Q: What does r²SCAN+D4 give for Ga3AlNSb3 (space group Pm, monoclinic)?
A: The theoretical band gap is 0.00 eV.

Task: estimate the DFT-HSE06 result for cubic Ba2CaWO6.
Answer: theoretical band gap 4.32 eV
When Ba2CaWO6 (I4/m) is measured, the optical gap is 3.6 eV (at room temperature, from the onset of optical absorption).

Q: What does DFT-HSE06 give for TaIr2 (space group Cmcm, orthorhombic)?
A: The theoretical band gap is 0.00 eV.

Q: What does DFT-r2SCAN give for Zn7S3Te4 (space group Imm2, orthorhombic) ([001]–[100] shear strain: +3%)?
A: The theoretical band gap is 1.12 eV.

Q: What does rVV10 give for Nb2SO3 (space group Pm, monoclinic)?
A: The theoretical band gap is 0.00 eV.

Q: What does DFT (LDA) give for Cd2Mg2S3Se (space group Pmm2, orthorhombic) (pressurized to 2 GPa) (remark: doubtful: the cell isn't fully relaxed)?
A: The theoretical band gap is 1.68 eV.

Q: What does DFT-HSE06 give for Sr2NCl (space group P63/mmc, hexagonal) (same cell size and shape as Ca2NCl)?
A: The theoretical band gap is 2.66 eV.

Q: What does DFT-r2SCAN give for Ca3ZnAl3Ge2 (space group P-62m, hexagonal)?
A: The theoretical band gap is 0.00 eV.